How well do first-principles methods describe C2H8FN4O4P (Cc)?

Volume
- experiment: 9.40 Å³/atom (120 K, diffraction)
- calculated, PET-MAD-S 1.6+D3(BJ) (machine-learned potential): 9.157 Å³/atom
- calculated, HSE06+D3: 9.211 Å³/atom
- calculated, r2SCAN+rVV10: 8.97 Å³/atom
- calculated, r2SCAN+D3(BJ): 9.079 Å³/atom
- calculated, r2SCAN+D3(BJ)-ATM: 9.156 Å³/atom
- calculated, rVV10: 9.335 Å³/atom
- calculated, SevenNet-0+D3(BJ) (machine-learned potential): 9.251 Å³/atom
- calculated, PET-OMat-S+D3(BJ) (machine-learned potential): 9.41 Å³/atom